Computed values

crystal	space group	system	functional	remark	theoretical band-gap energy [eV]	experiment
Al3In2N5	R-3m	-	AM05	-	2.07	-
ordered AlTe0.5Se0.25S0.25	P3m1	-	LDA	-	0.82	-
ordered Mg0.25Zn0.75O	Pm	+4.5% shear strain between [100] and [001]	LDA	-	1.21	Mg0.25Zn0.75O (alloy, wurtzite, P63mc): band gap 3.8 eV (film, 300 K, optical absorption)
PbCdSSe	Pmm2	on the lattice of HgCdSSe	HSEsol	-	0.74	-
monoclinic zirconium oxide	P21/c	-	HSE06@PBE	-	5.58	band gap 5.5 eV
Mn3RhN	Pm-3m	+1.2% biaxial strain in the (001) plane	PBEsol	doubtful	0.00	-
barium tellurate	F-43m	-	PBE	-	1.91	-
Ba2SrHf3O9	Cmmm	at 5 GPa	SCAN	-	4.21	-
rhombohedral barium titanium oxide	-	-	GW (G₀W₀@PBEsol)	-	4.31	BaTiO3 (tetragonal, P4mm): band gap 3.3 eV
La2PbS4	I-42d	-1.5% uniaxial strain along [110]	PBE	-	2.12	-
BiHF2	P4/mmm	-	r2SCAN	-	0.00	-
SrAl2ZrO6	I-42m	at 5 GPa	PBE0@PBE	-	5.44	-
Pb2BiNbO6	Amm2	-3% biaxial strain in the (010) plane, other dimensions held	RPBE	doubtful: it relaxed to a cell whose proportions differ from the given one's by over 8%	1.97	-
Ga2AsBr	R3m	-	PBE0@PBE	doubtful: the step to a band edge, which was taken from another method's bands, may not hold here	2.39	-
CuPt-ordered In0.5Ga0.5As	-	-0.5% biaxial strain in the (0001) plane	HSE06	-	0.23	In0.5Ga0.5As (alloy): band gap 0.8 eV (polycrystal, 100 K, direct, n = 5e16 to 2.5e18 cm-3, photoconductivity)
In2GeSiO7	Cm	-	HSE06@PBE	-	4.27	-
hexagonal lanthanum(III) chloride	-	-	HSE06@PBE	-	6.73	optical gap 6.53 eV (10 K, luminescence excitation spectrum)
Ti2Sn3S5Se5	P3m1	-	HSE06	-	0.74	-
Mg3GeZn2O6	P3m1	on the lattice of Mg3CdZn2O6	HSE03	-	1.51	-
CuInCl4	P2/m	at 2 GPa	B3LYP	-	2.44	-
AlBNP	P-6m2	+3% uniaxial strain along [11-20], other dimensions held	PBE0@PBE	-	1.02	-
BAl3N4	P-43m	-	LAK	-	4.39	-
zinc germanium nitride	R3m	-	mBJ	doubtful: so small a gap may close between the k-points	0.02	ZnGeN2 (Pna21): band gap 3.3 eV (approximate value)
WMoSi4	P2	+1.5% biaxial strain in the (100) plane	PBE0	doubtful: the step to a band edge, which was taken from another method's bands, may not hold here	1.04	-